Computed values

According to DFT-PBE, orthorhombic ordered AlP0.75Sb0.25 [Amm2] has a mean atomic volume of 23.0 Å³ per atom.
In the lab, NiAl (Pm-3m) shows a volume of 11.96 Å³/atom (diffraction). According to DFT-PBE, beta-nickel monoaluminide has a mean atomic volume of 12.1 Å³ per atom.